First-principles data

At the DFT-r2SCAN level, ZrFe4P12 [Im-3] shows a volume of 13.5 Å³/atom. At the DFT-r2SCAN level, NiHf15O32 [P1] shows a magnetic moment of 0.00 μB/atom. According to r²SCAN+rVV10, LiAlGeSe4 [I-4] has a bulk modulus of 31 GPa. At the HSE06, as a correction to r²SCAN+rVV10 level, the (010) surface of PbThO4 [Pca21] (remark: from the mean of two faces 2.5 eV apart; a learned potential puts a cut that couldn't be used 0.11 J/m² lower) shows an ionisation energy by HSE06 of 7.00 eV and an electron affinity by HSE06 at the most stable face of 4.76 eV. At the a calculation of Ce³⁺'s light (r²SCAN+U ΔSCF and a learned potential's force constants) level, tricalcium silicate [P4/ncc, #130] shows a width of each of Ce³⁺'s two emission bands at 300 K of 274 meV. At the DFT-PBEsol level, LaDyO3 [Pnma] shows a volume of 15.0 Å³/atom. According to DFT-r2SCAN, Mn2FeRh4Sb [Pmmn, #59] has a magnetic moment of 1.87 μB/atom. At the DFT-r2SCAN level, a (010)-oriented surface of Hf2ZrO [Cc, #9] shows a surface energy of 2.00 J/m2. According to DFT-r2SCAN, a (001)-oriented surface of Y4Mg3Si2 [P2/m, #10] has a surface energy of 0.97 J/m2. At the DFT-PBEsol level, HfGe2O6 [P-31m, #162] shows a shear modulus of 125 GPa and a Young's modulus of 318 GPa. At the r²SCAN+rVV10 level, a (10-10)-oriented surface of Sc6CoTe2 [P-62m, #189] shows a work function of 3.27 eV. According to DFT-r2SCAN, RhIrB2 [Pmma, #51] has a density of 12.79 g/cm³, an energy above competing phases of 6 meV/atom, a cohesive energy of 6.55 eV/atom and a states at Fermi level of 0.12 per eV per atom. At the DFT-r2SCAN level, the (01-15) surface of Zr2Cu2As3 [R-3m] shows a work function of 4.20 eV. At the DFT-HSE06 level, Ba3PO2N2H [C2/c] shows a calculated least direct gap of 3.68 eV and a calculated band gap with spin-orbit coupling of 3.66 eV. According to HSE06, as a correction to r²SCAN+rVV10, a (010)-oriented surface of Bi2BeTaVO9 [Cm, #8] has an ionisation energy by HSE06 of 9.96 eV and an electron affinity by HSE06 at the most stable face of 7.52 eV. At the DFT-r2SCAN level, a (130)-oriented surface of CsNbTeO6 [Ima2, #46] (remark: may be polar) shows a surface energy of 1.13 J/m2. According to DFT-r2SCAN, Sc5Mg2Hf2Ga4B16 [R-3m, #166] has a formation energy of -0.71 eV/atom. According to DFT-HSE06, Mg3ZnO4 [Pm-3m, #221] has a calculated band gap of 4.21 eV. At the r²SCAN+U level, Ca7Cu8NiO16 [Fmm2] shows a bulk modulus of 121 GPa. At the r²SCAN+rVV10 level, Mg4TeSe2S [Pmm2, #25] shows a bulk modulus of 49 GPa. At the HSE06+D3 level, CuGaSi2P4 [I-42m] shows a volume of 17.8 Å³/atom. In experiments on As2S3 (P21/c), the volume is 23.14 Å³/atom (diffraction). According to vdW-DF-cx, arsenic(III) sulfide [R-3m, #166] has a volume of 20.0 Å³/atom. At the r²SCAN+U, scaled to measurement level, NASICON-type magnesium titanium phosphate shows an energy of Mn²⁺'s emission from r2SCAN+U of 2.03 eV. At the DFT-r2SCAN level, ScZr2NbC2N2 [R-3m, #166] shows a density of 6.48 g/cm³, an energy above competing phases of -10 meV/atom, a cohesive energy of 7.32 eV/atom and a states at Fermi level of 0.21 per eV per atom.